First-principles data

Within rev-vdW-DF2, Ge2BiSb3Te8 in R3m (-1.5% equibiaxial strain in (0001)) is found to have an energy relative to the unstrained cell of 3.191 meV/atom and a mean in-plane stress, positive in tension of -1.087 GPa.
Within GGA-PBE, TiSiC2 in P63mc (-0.8% biaxial strain in the (11-20) plane) is found to have an energy relative to the unstrained cell of 1.817 meV/atom and a mean in-plane stress, positive in tension of -3.000 GPa.
When HfIr3 (Pm-3m) is measured, a = 3.926 Å (diffraction). Within GGA-PBE, L12 HfIr3 is found to have a density of 20.12 g/cm³, a mean distance to the nearest neighbour of 2.803 Å, a lattice constant a of 3.965 Å and a mean distance from the Ir site to its 12 nearest neighbours of 2.803 Å.
Ga2PAs in Cm (+3.6% equibiaxial strain in (010)) was studied in MACE-MPA-0 (machine-learned potential), where its volume equals 23.4 Å³ per atom.
When SnS (Fm-3m) is measured, the volume is 24.39 Å³/atom (diffraction). rock salt SnS in Fm-3m was studied in RPBE, where its volume equals 25.8 Å³ per atom.
Within PBEsol+D3(BJ), 1T-SnSe2 in P-3m1 (+1% biaxial strain in the (0001) plane) (remark: without LO-TO splitting) is found to have a highest zone-center phonon of 238 cm⁻¹.
omega-Ti (uniaxial strain ∥ [11-20]: +0.5%) was studied in PET-OMAD-S (machine-learned potential), where its lowest optical phonon at the zone centre (negative if imaginary) equals 111.2 cm⁻¹.
SnGe2Sb2Te6 in R3m was studied in r²SCAN (remark: doubtful: it includes the strain energy of another functional's geometry), where its formation energy equals -0.09 eV per atom.
Ba2ZrPbO6 in P4/mmm was studied in SevenNet-l3i5 (machine-learned potential), where its elastic constant C44 equals 65.53 GPa, its Poisson's ratio (Hill average) equals 0.257, its longitudinal speed of sound in a polycrystal equals 5.663 km/s, its transverse speed of sound in a polycrystal equals 3.240 km/s and its elastic Debye temperature equals 426.1 K.
ScTlMo2O8 in P-3m1 was studied in GLLB-SC, where its calculated band gap equals 5.33 eV.
When FeF2 (P42/mnm) is measured, the bulk modulus is 103.7 GPa (298 K, from measured elastic constants). Within GGA-PBEsol, FeF2 in P42/mnm is found to have a bulk modulus of 110 GPa.
In experiments on unstrained La3In4Ge (I4/mcm), a = 8.517, c = 11.902 Å (single crystal, single-crystal X-ray diffraction). Within GGA-PBEsol, La3In4Ge in I4/mcm (-0.75% biaxial strain in the (110) plane) is found to have a lattice constant a of 8.556 Å, a lattice constant c of 11.90 Å, a density of 7.231 g/cm³, a mean distance to the nearest neighbour of 3.006 Å, a shortest distance from In to its first shell of neighbours of 2.926 Å and a longest distance from In to its first shell of neighbours of 3.550 Å.
In the lab, Mg3P2 (Ia-3) shows a formation enthalpy of -464 kJ/mol (298 K). Within LDA, Mg3P2 in Pn-3m is found to have a formation energy of -0.45 eV per atom.
In the lab, unstrained CdCl2 (R-3m) shows a band gap of 6.4 eV (single crystal, near-normal-incidence reflectance). Within HSE06@PBE, CdCl2 in R-3m (+1.5% shear strain between [1-100] and [0001]) is found to have a calculated smallest direct gap of 4.985 eV.
NbMoSn2S8 in Pmm2 (+2.25% equibiaxial strain in (010)) was studied in LDA, where its density of states within about 0.4 eV of the Fermi level equals 0.468 states/eV per atom.
Within GGA-PBEsol, Ge3SiO8 in C2/m (uniaxial strain ∥ [100]: +2.25%) is found to have a lattice constant a of 8.921 Å, a lattice constant b of 5.650 Å, a lattice constant c of 4.334 Å, a density of 5.686 g/cm³, a mean distance to the nearest neighbour of 1.830 Å and a shortest distance from O to its first shell of neighbours of 1.785 Å.
In the lab, unstrained Ge2Bi2Te5 (trigonal, P-3m1) shows a density of 7.28 g/cm³ (87 K, calculated from lattice parameters). Within GGA-PBE, Ge2Bi2Te5 in Cm (+3% equibiaxial strain in (010)) is found to have a lattice constant a of 14.24 Å, a lattice constant b of 6.176 Å, a lattice constant c of 10.05 Å, a density of 6.249 g/cm³, a mean distance to the nearest neighbour of 2.875 Å and a shortest distance from Bi to its first shell of neighbours of 2.948 Å.
As measured, unstrained Ca2TiSiO6 (Fm-3m) has a volume of 10.17 Å³/atom (diffraction). Within rigid-ion Morse (force field), Ca2TiSiO6 in Fm-3m (+4.5% biaxial strain in the (001) plane) is found to have a volume of 10.9 Å³ per atom.
TaNb3Co8 in P-4m2 was studied in GGA-PBE (remark: doubtful: it includes the strain energy of another functional's geometry), where its formation energy equals -0.14 eV per atom.
Within AM05, a two-dimensional crystal of C (+4% in-plane uniaxial strain perpendicular to the shortest lattice vector, other dimensions fixed) is found to have a lowest optical phonon at the zone centre (negative if imaginary) of 877.4 cm⁻¹.
Au3InBi4 in P-3m1 (fixed Au3InSn4 cell) was studied in LAK, where its density of states within about 0.4 eV of the Fermi level equals 0.370 states/eV per atom.
Measurements on GaN (F-43m) find a C11 of 285 GPa (4.7 K, picosecond acoustics). Measurements on GaN (F-43m) find a Young's modulus of 293 GPa (film, Berkovich nanoindentation), a C12 of 149 GPa (film, 515 nm, 295 K, surface Brillouin scattering) and a C44 of 157.7 GPa (film, 515 nm, 295 K, surface Brillouin scattering). Measurements on GaN (hexagonal, P63mc) find a shear modulus of 121 GPa (Voigt average of measured single-crystal stiffnesses). zinc blende GaN in F-43m was studied in GGA-PBEsol, where its shear modulus (Hill average) equals 103.7 GPa, its Young's modulus (Hill average) equals 262.1 GPa, its elastic constant C11 equals 265.4 GPa, its elastic constant C12 equals 144.5 GPa and its elastic constant C44 equals 148.9 GPa.
LiMg6GaO8 in P4/mmm (-1% uniaxial strain along [110]) was studied in GGA-PBE, where its lattice constant a equals 4.212 Å, its lattice constant c equals 8.519 Å, its density equals 3.851 g/cm³, its mean distance to the nearest neighbour equals 2.043 Å, its shortest distance from O to its first shell of neighbours equals 1.931 Å and its longest distance from O to its first shell of neighbours equals 2.328 Å.
Within GGA-PBE, ZrCuPb in P63/mmc (+1.2% equibiaxial strain in (0001)) is found to have a lattice constant a of 4.645 Å, a lattice constant c of 6.436 Å, a density of 9.996 g/cm³, a mean distance to the nearest neighbour of 2.830 Å, a shortest distance from Cu to its first shell of neighbours of 2.682 Å and a longest distance from Cu to its first shell of neighbours of 2.682 Å.